Ag2BiO3 (Pnn2): theory against experiment

### Band gap
| source | value | notes |
|---|---|---|
| r2SCAN+rVV10 | 1.02 eV | calculated |
| r2SCAN | 0.97 eV | calculated |
| an optimally tuned hybrid with spin-orbit coupling | 1.51 eV | calculated |
| HSE06 | 1.58 eV | calculated |
| DD-r2SCANH with spin-orbit coupling | 1.56 eV | calculated |
| GW (G₀W₀@r2SCAN) | 1.52 eV | calculated |
| experiment | 1.25 eV | optical gap, roughly, at an unstated temperature, by spectroscopic ellipsometry, on a polycrystal |

### Volume
| source | value | notes |
|---|---|---|
| HSE06 | 15.28 Å³/atom | calculated |
| r2SCAN+rVV10 | 14.98 Å³/atom | calculated |
| r2SCAN | 15.22 Å³/atom | calculated |
| experiment | 15.10 Å³/atom | diffraction |